First-principles data

CoAl$_2$O$_4$ [No. 227], constrained to the CoNi$_2$O$_4$ lattice / DFT (r2SCAN) / net magnetic moment μ 0.4 Bohr magnetons per atom
CoRuCu4 [R-3m] / DFT-PBEsol / net magnetic moment μ 0.5 Bohr magnetons per atom
TlS$_2$VO$_8$ [No. 2] / PBE+U / net magnetic moment μ 0.2 Bohr magnetons per atom
NaCoO$_2$ [No. 59], uniaxial strain ε = -1% along [001] / DFT-PBE / net magnetic moment μ 0.5 Bohr magnetons per atom
FeCoPdNi [Pmmm], +1.5% biaxial strain in the (100) plane / DFT-PBE / net magnetic moment μ 1.4 Bohr magnetons per atom; vs lab value: unstrained Fe0.25Co0.25Ni0.25Pd0.25 (alloy, Fm-3m): saturation moment per atom 1.478 μB (magnetization isotherm at 50 K)
ordered MnSe$_{0.5}$Te$_{0.5}$ [No. 160] / TPSS (remark: not the ground state) / net magnetic moment μ 2.5 Bohr magnetons per atom
InGaCuO$_4$ [No. 160], +1.5% strain along [11-20], no Poisson relaxation / DFT-PBEsol / net magnetic moment μ 0.1 Bohr magnetons per atom
MoTiCr$_2$N$_4$ [No. 10], constrained to the HfTiCr$_2$N$_4$ lattice / DFT (r2SCAN) (remark: doubtful) / net magnetic moment μ 0.4 Bohr magnetons per atom
NiAg [Pm-3m] / rev-vdW-DF2 / net magnetic moment μ 0.1 Bohr magnetons per atom
MnBi [No. 194], (0001) in-plane biaxial strain of +2.4% / DFT (r2SCAN) / net magnetic moment μ 1.8 Bohr magnetons per atom; vs lab value: unstrained MnBi (NiAs type, P63/mmc): saturation moment per atom 1.98 μB (annealed above 200 C)
V$_{10}$Ga$_3$Sn$_3$ [No. 189] / DFT-PBE / net magnetic moment μ 0.0 Bohr magnetons per atom
RbKVF6 [P21] / DFT (r2SCAN) / net magnetic moment μ 0.1 Bohr magnetons per atom